Calculated properties

| crystal | space group | method | volume [Å³/atom] | observed |
|---|---|---|---|---|
| MgTiIrPt | I-4m2 | DFT (PBEsol) | 14.8 | - |
| tetragonal Mo4W5 | I4/mmm, no. 139 | DFT (r2SCAN) | 15.8 | - |
| Rb2Na2HgP2 | R-3m | DFT (PBEsol) | 32.6 | - |
| Ba2LaNbO6 | C2/m | PET-MAD-S 1.6+D3(BJ) (machine-learned potential) | 16.0 | volume 16.10 Å³/atom (diffraction) |